Formula, Symmetry, Case, Method, Result, experiment
YSbOSe₂, "P4/nmm, #129", 121Sb Mössbauer spectrum, r2SCAN+rVV10, antimony isomer shift referenced to InSb -5.60 mm/s; quadrupole coupling eQV_zz at the Sb site 5.38 mm/s; EFG tensor eigenvalue V_zz for Sb -12.3 ×10²¹ V/m²; EFG asymmetry (Sb) 0.00, -
Sr₃Ca₅Mn₇FeO₂₄, "Cm, #8", -, r2SCAN+U, magnetic moment 0.18 μB/atom, -
Pd₃Pt₂Zn₂ intermetallic, "C2/m, #12", -, r2SCAN meta-GGA, absorptive part of the interband relative permittivity at 0.5 eV 98; absorptive part of the interband relative permittivity at 0.75 eV 62; absorptive part of the interband relative permittivity at 1 eV 44; absorptive part of the interband relative permittivity at 1.25 eV 38; absorptive part of the interband relative permittivity at 1.5 eV 30; absorptive part of the interband relative permittivity at 2 eV 21, -
ZnAl2Se4, I-42m, -, r2SCAN meta-GGA, calculated VBM–CBM gap 2.69 eV, "ZnAl2Se4 (I-4): band gap = 3.52 eV (13 K, optical energy gap)"
DyNbO₄ (dysprosium orthoniobate), "I4₁/a, #88", -, r2SCAN meta-GGA, DOS effective mass m_d* of the conduction band 9.2 m0; effective DOS N_c (T = 300 K) 7e+20 cm⁻³; spacing of the two lowest CBs 0.00 eV; m_h* 2.8 m0; m_dh* 5.3 m0; effective density of states in the valence band at 300 K 3.1e+20 cm⁻³, -
Tl2CaTa2O7, C2/m, -, HSE06 hybrid DFT, calculated direct band gap 3.66 eV; calculated E_gap with SO coupling 2.81 eV; calculated smallest direct gap including spin–orbit coupling (SOC) 3.46 eV, -
silver cadmium gallium sulfide AgCd₂GaS₄, "I4̄2m, #121", -, r2SCAN meta-GGA, effective mass of holes in the a–b plane 1.5 m0; hole mass parallel to the c-axis 0.93 m0, -
Mg₄In₄Ga intermetallic, "I4/mmm, #139", -, r2SCAN meta-GGA, single-crystal elastic constant C11 65.6 GPa; single-crystal elastic constant C12 41.3 GPa; single-crystal elastic constant C13 33.0 GPa; single-crystal elastic constant C33 75.4 GPa; single-crystal elastic constant C44 12.5 GPa; single-crystal elastic constant C66 12.6 GPa, -
cesium rubidium bismuth chloride Cs₂RbBiCl₆, "P2₁/c, #14", -, HSE06 hybrid DFT, calculated direct band gap 5.06 eV; calculated E_gap with SO coupling 3.89 eV; calculated smallest direct gap including spin–orbit coupling (SOC) 3.91 eV, -
Ti₆Pd₅Au intermetallic, "Immm, #71", -, r2SCAN meta-GGA, enthalpy of formation -0.53 eV atom⁻¹, -
Nb₂FePdSn₂ intermetallic, "I4̄2d, #122", -, r2SCAN meta-GGA, EFG tensor eigenvalue V_zz for Sn 1.62 ×10²¹ V/m²; EFG asymmetry (Sn) 0.95, -
lanthanum actinium sulfide LaAc₄S₅, "I4/m, #87", -, r2SCAN+rVV10, shortest La–S distance 2.98 Å; shortest Ac–S distance 3.01 Å, -
Ba8Pt2Au3, C2/m, -, r2SCAN meta-GGA, Drude plasma frequency 1.95 eV; RMS Fermi velocity 2.93 ×10⁵ m/s; ρ·λ 40.7 ×10⁻¹⁶ Ω m²; plasma frequency along the direction where it is lowest 1.70 eV; ħω_p (max) 2.14 eV; product of resistivity and electron mean free path along the most favourable axis 33.9 ×10⁻¹⁶ Ω m², -
MgPd₆Cu₅ intermetallic, "Cmmm, #65", -, r2SCAN meta-GGA, Drude plasma frequency 5.37 eV; RMS Fermi velocity 7.91 ×10⁵ m/s; ρ·λ 14.0 ×10⁻¹⁶ Ω m²; plasma frequency along the direction where it is lowest 5.33 eV; ħω_p (max) 5.41 eV; product of resistivity and electron mean free path along the most favourable axis 13.8 ×10⁻¹⁶ Ω m², -
C₇H₅AlCl₂O₂, "P1̄, #2", -, r2SCAN+rVV10, DOS effective mass m_d* of the conduction band 9.2 m0; effective DOS N_c (T = 300 K) 7e+20 cm⁻³; spacing of the two lowest CBs 0.07 eV; m_h* 13 m0; m_dh* 14 m0; effective density of states in the valence band at 300 K 1.3e+21 cm⁻³, -
BaCr₂O₇ (barium dichromate), "C2/c, #15", -, r2SCAN meta-GGA, slope of E_g versus pressure 16.9 meV/GPa; calculated hydrostatic deformation potential of the gap (dE_g/dlnV) -0.47 eV; calculated derivative of the smallest direct gap with respect to ln V -0.49 eV; bulk modulus B 27.6 GPa, -
La₂PdSn₂ intermetallic, "C2/m, #12", -, r2SCAN meta-GGA, density of states at the Fermi level 0.58 per eV per atom, -
Al₂CO (aluminium monoxycarbide), "Pna2₁, #33", -, r2SCAN meta-GGA, electron effective mass 0.30 m0, -
HfNbV intermetallic, "Imma, #74", -, r2SCAN meta-GGA, average QTAIM atomic volume of Hf 17.2 Å3; average QTAIM atomic volume of Nb 21.5 Å3; average QTAIM atomic volume of V 16.1 Å3, -
C₆H₄Cl₂O₂, "P2₁/c, #14", -, r2SCAN+rVV10 shifted to the HSE06 gap, energy at which direct absorption first reaches 1 per micrometre 4.84 eV; calculated energy difference ΔE (absorption onset minus band gap) 0.05 eV; energy at which direct absorption first reaches 10 per micrometre 5.01 eV; direct-transition absorption coefficient α(589 nm) 0.00 per μm; maximum theoretical PV efficiency for a 0.5-micrometer-thick absorber (direct absorption only) 0.0 %, -
C3H3NOS2, P21/c, -, r2SCAN+rVV10, bulk modulus K 14 GPa, -
Nb₃Ir₂In₃ intermetallic, "P6̄2m, #189", -, r2SCAN meta-GGA, average Nb Bader charge 1.07 e; average Ir Bader charge -1.42 e; average In Bader charge -0.12 e, -
Hf2RhPt, Pmc21, -, r2SCAN meta-GGA, enthalpy of formation -1.05 eV atom⁻¹, -
erbium cobalt carbide ErCoC, "P4₂/mmc, #131", -, r2SCAN meta-GGA, Er 5d projected DOS at the Fermi level (states/eV per Er atom) 0.088; Co 3d projected DOS at the Fermi level (states/eV per Co atom) 0.59; C 2p projected DOS at the Fermi level (states/eV per C atom) 0.092, -
cesium potassium gold fluoride CsKAuF₆, "Cm, #8", -, r2SCAN meta-GGA, shortest Au–F distance 1.94 Å; shortest K–F distance 2.78 Å; shortest Cs–F distance 2.92 Å, -
Fe3PtAl4, P4/mmm, -, r2SCAN meta-GGA, "volume dependence of the magnetic moment, ∂ln m/∂ln V 2.20; bulk modulus B 138 GPa", -
YNi₄Pt intermetallic, "F4̄3m, #216", -, r2SCAN meta-GGA, optical absorption per unit volume of a small spherical particle in water between 400 and 700 nm 17 μm²/μm³; optical absorption per unit volume of a small spherical particle in water between 700 and 1350 nm 3.6 μm²/μm³, -
Y₅Zn₂Ga intermetallic, "I4/mcm, #140", -, r2SCAN meta-GGA, electron population outside the atomic regions per formula unit 0.05, -
LaAsSe, "I4/mmm, #139", -, r2SCAN+rVV10, La 5d orbital occupancy per atom 1.9; La 4f orbital occupancy per atom 0.2; occupied La 4f band centre relative to E_F -1.42 eV; As 4s orbital occupancy per atom 1.7; occupied As 4s band centre relative to E_F -10.07 eV; As 4p orbital occupancy per atom 3.4, -
La₆CO₂N₃, "C2/m, #12", -, r2SCAN meta-GGA, EFG tensor eigenvalue V_zz for C -0.29 ×10²¹ V/m²; EFG asymmetry (C) 0.33; EFG tensor eigenvalue V_zz for O 0.11 ×10²¹ V/m²; EFG asymmetry (O) 0.57; O quadrupolar coupling magnitude 0.070 MHz; highest O NQR frequency 0.020 MHz, -
Ca₃Ir₂Ga₄ intermetallic, "C2/m, #12", -, r2SCAN meta-GGA, shortest Ir–Ga distance 2.50 Å; shortest Ca–Ga distance 3.07 Å, -
Hf₂MnAu intermetallic, "P4/mmm, #123", -, r2SCAN meta-GGA, density of states at the Fermi level 0.58 per eV per atom, -